First-principles data

DFT-PBE gives CaMgS₂ [P4/mmm] a volume per atom of 20.8 Å^3/atom.

GFN1-xTB (tight binding) gives Si₄Ge₃C [P4̄3m] a volume per atom of 19.5 Å^3/atom.

When ZnO (P63mc) is measured, the volume is 11.80 Å³/atom (diffraction). DFT-PBEsol predicts that ZnO [F4̄3m] has a volume per atom of 11.8 Å^3/atom.

AM05 gives RuNiSi₂ [P4/mmm] a volume per atom of 11.6 Å^3/atom.

In experiments on CsF (Fm-3m) at ambient pressure, the volume is 27.11 Å³/atom (diffraction). DFT-PBEsol gives rock salt CsF (at 3 GPa) a volume per atom of 24.1 Å^3/atom.

PET-OMat-S (machine-learned potential) predicts that MoRuRhAl [P4mm] has a volume per atom of 14.2 Å^3/atom.

Experimentally, Na (Im-3m) has a volume of 37.71 Å³/atom (5 K, diffraction). DFT-PBEsol gives Na [Im3̄m] a volume per atom of 36.3 Å^3/atom.

In experiments on AuAl2 (Fm-3m), the volume is 18.00 Å³/atom (diffraction). DFT-PBEsol predicts that purple plague (AuAl₂) [Fm3̄m] has a volume per atom of 18.0 Å^3/atom.

DFT-PBEsol gives PdHg₂ [P4/mmm] a volume per atom of 21.8 Å^3/atom.

As measured, ZrAg (P4/nmm) at ambient pressure has a volume of 19.85 Å³/atom (diffraction). MACE-MPA-0 (machine-learned potential) predicts that B11 ZrAg [P4/nmm] (at 12 GPa) has a volume per atom of 18.4 Å^3/atom.

GFN1-xTB (tight binding) predicts that InAl3P4 [I-42m] has a volume per atom of 22.6 Å^3/atom.

AM05 gives AgAl₃ [P3̄m1] a volume per atom of 16.0 Å^3/atom.

As measured, ScAuGe (P63mc) at ambient pressure has a volume of 18.34 Å³/atom (diffraction). DFT-r2SCAN gives ScAuGe [P6₃mc] (at 10 GPa) a volume per atom of 17.3 Å^3/atom.

Measurements on ZrN (Fm-3m) find a volume of 11.99 Å³/atom (diffraction). TPSS predicts that B1 ZrN has a volume per atom of 12.1 Å^3/atom.

Experimentally, unstrained SiC (P63mc) has a volume of 10.34 Å³/atom (diffraction). PET-MAD-S 1.6 (machine-learned potential) gives 2H-SiC [P63mc] (-1.2% uniaxial strain along [0001]) a volume per atom of 10.3 Å^3/atom.

When unstrained LaAl2Ge2 (P-3m1) is measured, the volume is 22.43 Å³/atom (diffraction). DFT-PBE gives LaAl₂Ge₂ [P3̄m1] (uniaxially strained by +1% along [0001]) a volume per atom of 23.1 Å^3/atom.

Experimentally, unstrained RuAl (Pm-3m) has a volume of 13.39 Å³/atom (diffraction). PET-OMAD-S (machine-learned potential) gives B2 RuAl [Pm3̄m] (biaxially strained by -3% in the (001) plane) a volume per atom of 12.8 Å^3/atom.

Experimentally, TiC (Fm-3m) has a volume of 10.13 Å³/atom (diffraction). GFN1-xTB (tight binding) gives cubic TiC a volume per atom of 9.8 Å^3/atom.

PET-OMAD-S (machine-learned potential) predicts that SiSn [P63mc] (+0.75% biaxial strain in the (0001) plane) has a volume per atom of 27.2 Å^3/atom.

TPSS predicts that Ag₃Pb [Pm3̄m] has a volume per atom of 19.7 Å^3/atom.

PET-OMat-S (machine-learned potential) predicts that ordered In₀.₅Al₀.₅N [P3m1] has a volume per atom of 13.2 Å^3/atom.

DFT (LDA) gives MgZnSn [F4̄3m] a volume per atom of 20.5 Å^3/atom.

Experiment gives InP3 (R-3m) a volume of 19.79 Å³/atom (diffraction). PET-MAD-S 1.6 (machine-learned potential) predicts that InP₃ [R3̄m] has a volume per atom of 20.4 Å^3/atom.

vdW-DF-C09 predicts that NiOsAl₂ [P4/mmm] has a volume per atom of 12.8 Å^3/atom.

DFT-PBEsol predicts that NbWGe₄ [P4/mmm] has a volume per atom of 15.4 Å^3/atom.

DFT-r2SCAN gives TiNbWAl₅ [P4/mmm] a volume per atom of 15.8 Å^3/atom.

When unstrained Mg2Si (Fm-3m) is measured, the volume is 21.22 Å³/atom (diffraction). DFT-r2SCAN gives antifluorite Mg₂Si (uniaxially strained by -1.5% along [110]) a volume per atom of 20.9 Å^3/atom.

DFT-r2SCAN gives AgCuI2 [I4/mcm] a volume per atom of 27.1 Å^3/atom.

DFT-PBEsol gives HfNbCN [P3m1] a volume per atom of 11.2 Å^3/atom.

In experiments on Cs2NaYCl6 (Fm-3m), the volume is 30.97 Å³/atom (diffraction). DFT-r2SCAN predicts that Cs₂NaYCl₆ [Fm3̄m] has a volume per atom of 30.9 Å^3/atom.

Experimentally, unstrained Cd (P63/mmc) has a volume of 21.59 Å³/atom (diffraction). PET-OMat-S (machine-learned potential) gives hcp Cd [P6₃/mmc] (uniaxially strained by +1.6% along [0001]) a volume per atom of 22.8 Å^3/atom.

DFT-PBEsol gives D022 VAl₃ (at 12 GPa) a volume per atom of 13.3 Å^3/atom.